Task: estimate the GGA-PBEsol result for ordered In₀.₇₅Ga₀.₂₅P₀.₇₅Sb₀.₂₅ (Pm, monoclinic) (remark: without LO-TO splitting).
Answer: highest phonon wavenumber at q = 0 (without LO–TO splitting) 320 1/cm

Task: estimate the PET-OMat-S (machine-learned potential) result for ordered InP₀.₂₅As₀.₂₅Sb₀.₅ (Pm, monoclinic) (remark: without LO-TO splitting).
Answer: highest phonon wavenumber at q = 0 (without LO–TO splitting) 280 1/cm

Q: What does PET-OMat-S (machine-learned potential) give for ScNbSi₂ (Amm2, orthorhombic) (remark: without LO-TO splitting)?
A: The highest phonon wavenumber at q = 0 (without LO–TO splitting) is 362 1/cm.

Q: What does MACE-MPA-0 (machine-learned potential) give for PdCuTi₄ (P4/mmm, tetragonal) (remark: without LO-TO splitting)?
A: The highest phonon wavenumber at q = 0 (without LO–TO splitting) is 241 1/cm.

Task: estimate the GGA-PBE result for LiHgP (F-43m) (+3% biaxial strain in the (111) plane, other dimensions held) (remark: without LO-TO splitting).
Answer: highest phonon wavenumber at q = 0 (without LO–TO splitting) 226 1/cm

Task: estimate the LCBOP (force field) result for hexagonal diamond (C) (under biaxial strain of -1% in the (0001) plane) (remark: without LO-TO splitting).
Answer: highest phonon wavenumber at q = 0 (without LO–TO splitting) 1320 1/cm
Measurements on unstrained C (diamond, Fd-3m) find a highest zone-centre phonon of 1332 cm⁻¹ (single crystal, T2g, Raman).

Q: What does r2SCAN+D3(BJ)-ATM give for wurtzite AlN (under +2.4% shear between [0001] and [1-100]) (remark: without LO-TO splitting)?
A: The highest phonon wavenumber at q = 0 (without LO–TO splitting) is 745 1/cm.
When AlN (F-43m) is measured, the highest zone-centre phonon is 646 cm⁻¹ (film, infrared spectroscopic ellipsometry).

Task: estimate the rev-vdW-DF2 result for MoSeTe (P-6m2, hexagonal) (remark: without LO-TO splitting).
Answer: highest phonon wavenumber at q = 0 (without LO–TO splitting) 330 1/cm

Task: estimate the GGA-PBE result for W₂PtNi (Pmmm, orthorhombic) ((001)-plane biaxial strain: +1.5%, cell clamped out of plane) (remark: without LO-TO splitting).
Answer: highest phonon wavenumber at q = 0 (without LO–TO splitting) 210 1/cm

Task: estimate the PW91 result for CuZnS₂ (C2/m, monoclinic) (remark: without LO-TO splitting).
Answer: highest phonon wavenumber at q = 0 (without LO–TO splitting) 326 1/cm

Task: estimate the GGA-PBE result for rock-salt ZrN (remark: without LO-TO splitting).
Answer: highest phonon wavenumber at q = 0 (without LO–TO splitting) 480 1/cm

Task: estimate the MACE-MPA-0 (machine-learned potential) result for YSc2In2N5 (Cm) (remark: without LO-TO splitting).
Answer: highest phonon wavenumber at q = 0 (without LO–TO splitting) 552 1/cm

Q: What does GGA-PBEsol give for ordered YSc₀.₅In₀.₅N₂ (P2/m, monoclinic) ((001)-plane biaxial strain: -2.4%, cell clamped out of plane) (remark: without LO-TO splitting)?
A: The highest phonon wavenumber at q = 0 (without LO–TO splitting) is 609 1/cm.

Task: estimate the PBEsol+D3 result for a two-dimensional crystal of CdCl₂ (remark: without LO-TO splitting).
Answer: highest phonon wavenumber at q = 0 (without LO–TO splitting) 248 1/cm

Task: estimate the PET-OMat-S (machine-learned potential) result for CrPt₃Si₄ (R3, rhombohedral) (remark: without LO-TO splitting).
Answer: highest phonon wavenumber at q = 0 (without LO–TO splitting) 354 1/cm

Task: estimate the DFT-LDA result for a two-dimensional crystal of ordered In₀.₅Ga₀.₅S₀.₅Se₀.₅ (remark: without LO-TO splitting).
Answer: highest phonon wavenumber at q = 0 (without LO–TO splitting) 325 1/cm